Calculated properties

r²SCAN-L gives a P atom occupying a N lattice site (P(N)) in Lu2C3N6 [R32, rhombohedral] (substituted fraction x = 1/24) a calculated largest gap near EF of 3.170 eV and a calculated HOMO-LUMO energy gap ΔEHL of 3.170 eV. PBE0 predicts that an As atom occupying a P lattice site (As(P)) (4-fold site) in Sr2Zn2P3 [P-1, triclinic] (substituted fraction x = 1/12) has a calculated largest gap near EF of 1.447 eV and a calculated HOMO-LUMO energy gap ΔEHL of 1.447 eV. hybrid DFT (HSE06) predicts that Ba2In2O5 [Ima2] has a calculated largest gap near EF of 2.285 eV and a calculated HOMO-LUMO energy gap ΔEHL of 2.285 eV. In experiments on it, the optical gap is 2.94 eV (at an unstated temperature, by diffuse reflectance spectroscopy, on a polycrystal). DFT (r2SCAN) gives Cd3ZnSeTe3 [Pmm2, orthorhombic] a calculated largest gap near EF of 1.111 eV and a calculated HOMO-LUMO energy gap ΔEHL of 1.111 eV. hybrid DFT (HSE06) gives cubic SrTiO3 a calculated largest gap near EF of 3.361 eV and a calculated HOMO-LUMO energy gap ΔEHL of 3.361 eV. Measurements on it find a band gap of 3.2 eV (cubic perovskite). hybrid DFT (HSE06) gives a neutral missing O atom (v(O)) (site 4 of 8) in Ti3SiO8 [Pm, monoclinic] (24 atoms/cell) a calculated largest gap near EF of 3.615 eV, a calculated HOMO-LUMO energy gap ΔEHL of 1.115 eV, a net spin magnetisation per cell of 2 Bohr magnetons and a maximum local spin moment of 0.652 Bohr magnetons. DD-r²SCANH predicts that Li substituting for S (site 3 of 3) in TiS3 [P21/m] (1 in 24) (remark: doubtful: a hybrid seldom loses a moment, so this one has probably kept a false state from its start) has a calculated largest gap near EF of 0.671 eV, a calculated HOMO-LUMO energy gap ΔEHL of 0.000 eV, a net spin magnetisation per cell of 0.000 Bohr magnetons and a maximum local spin moment of 0.366 Bohr magnetons. In the lab, undoped TiS3 (P21/m) shows a band gap of 1.3 eV. hybrid DFT (HSE06) gives neutral interstitial Cu (Cu(i)) in NaSrCuF6 [P312, trigonal] (27 atoms/cell) (remark: doubtful) a calculated largest gap near EF of 2.551 eV.